Computed values

Task: estimate the PBE+D3 result for CuSe₃Br (Pmna, No. 53).
Answer: isotropic shear modulus 13.9 GPa, isotropic Young's modulus 34.9 GPa, isotropic Poisson's ratio 0.259, elastic constant C11 74.7 GPa, elastic constant C12 11.4 GPa and elastic constant C13 23.6 GPa

Task: estimate the DFT (r2SCAN) result for KTP-type potassium titanyl arsenate.
Answer: volume 14.6 Å³ per atom
Experimentally, KTiO(AsO4) (Pna21) has a volume of 14.43 Å³/atom (293 K, diffraction).